{"formula": "Pb2Ge4SeTe5", "sg": "C2/m", "xc": "DFT (PBEsol)", "calculated band gap [eV]": 0.2}
{"formula": "Fe2Pd7", "sg": "Fmmm", "case": "no spin", "xc": "r2SCAN meta-GGA", "calculated band gap [eV]": 0.0}
{"formula": "Al4SiC4", "sg": "P63mc", "case": "-2% uniaxial strain along [0001]", "xc": "DFT-LDA", "calculated band gap [eV]": 1.1, "measured": "unstrained Al4SiC4 (hexagonal wurtzite-type Al4SiC4, P63mc): band gap 2.5 eV (phase modulated spectroscopic ellipsometry)"}
{"formula": "tetragonal VCu", "sg": "P4/mmm, tetragonal", "case": "in the VNi lattice", "xc": "LDA (VWN)", "calculated band gap [eV]": 0.0}
{"formula": "monoclinic La4Al3Ga", "sg": "C2/m, monoclinic", "xc": "OFR2", "calculated band gap [eV]": 0.0}
{"formula": "rhombohedral perovskite KNbO3", "case": "+1% (10-10) biaxial strain", "xc": "GW (G0W0@LDA)", "calculated band gap [eV]": 3.5}
{"formula": "CdSc2Zr", "sg": "P4/mmm", "xc": "HSE06 hybrid DFT", "calculated band gap [eV]": 0.0}
{"formula": "TiNb3S8", "sg": "P-3m1", "xc": "rev-vdW-DF2", "calculated band gap [eV]": 0.0}
{"formula": "hexagonal CaGaAl", "sg": "P63/mmc, hexagonal", "xc": "r2SCAN meta-GGA", "remark": "doubtful: it relaxed to a cell whose proportions differ from the given one's by over 8%", "calculated band gap [eV]": 0.0}
{"formula": "rhombohedral W7Co6", "sg": "R-3m, rhombohedral", "case": "-1.2% (10-10) biaxial strain", "xc": "HSEsol", "calculated band gap [eV]": 0.0}
{"formula": "Sc4SiGeTe2", "sg": "P2/m", "xc": "HSEsol", "calculated band gap [eV]": 0.0}
{"formula": "PbS", "sg": "P63mc", "case": "-2% biaxial strain in the (0001) plane", "xc": "r2SCAN+rVV10", "calculated band gap [eV]": 0.8, "measured": "unstrained PbS (cubic, Fm-3m): band gap 0.41 eV (298 K)"}
{"formula": "tetragonal In3Ga2As3Sb2", "sg": "I-4m2, tetragonal", "case": "uniaxial strain ∥ [100]: -2.4%", "xc": "WC", "calculated band gap [eV]": 0.0}
{"formula": "cubic PuSi", "sg": "Pm-3m, cubic", "xc": "HSE06 hybrid DFT", "calculated band gap [eV]": 0.0}
{"formula": "monoclinic Nb10Mo", "sg": "C2/m, monoclinic", "xc": "HSEsol", "calculated band gap [eV]": 0.0}
{"formula": "rhombohedral In5P2BiSb2", "sg": "R3m, rhombohedral", "xc": "DFT (PBEsol)", "calculated band gap [eV]": 0.0}